{"compound": "zircon (ZrSiO4)", "system": "10 GPa", "method": "rigid-ion Morse (force field)", "mean atomic volume [Å³/atom]": 10.5, "experiment": "ZrSiO4 (I41/amd) at ambient pressure: volume = 10.95 Å³/atom (diffraction)"}
{"compound": "B2AsN", "space_group": "P-4m2", "method": "SCAN", "mean atomic volume [Å³/atom]": 9.5}
{"compound": "Nb", "method": "BLYP", "mean atomic volume [Å³/atom]": 18.9, "experiment": "volume = 17.98 Å³/atom (diffraction)"}
{"compound": "CaSSe4", "space_group": "Cmcm", "method": "PBEsol", "mean atomic volume [Å³/atom]": 28.4}
{"compound": "mixed-valence perovskite AuCsI3", "method": "revPBE+D3(BJ)", "mean atomic volume [Å³/atom]": 41.6, "experiment": "volume = 41.49 Å³/atom (297 K, diffraction)"}
{"compound": "D022 TaAl3", "space_group": "I4/mmm", "method": "EAM (force field)", "mean atomic volume [Å³/atom]": 16.8, "experiment": "volume = 15.75 Å³/atom (293 K, diffraction)"}
{"compound": "antiperovskite Sr3NSb", "space_group": "Pm-3m", "system": "3 GPa", "method": "PET-OMat-S (machine-learned potential)", "mean atomic volume [Å³/atom]": 26.8}
{"compound": "rock-salt PbSe", "system": "2 GPa", "method": "GFN1-xTB (tight binding)", "mean atomic volume [Å³/atom]": 25.5, "experiment": "PbSe (Fm-3m) at ambient pressure: volume = 28.67 Å³/atom (298 K, diffraction)"}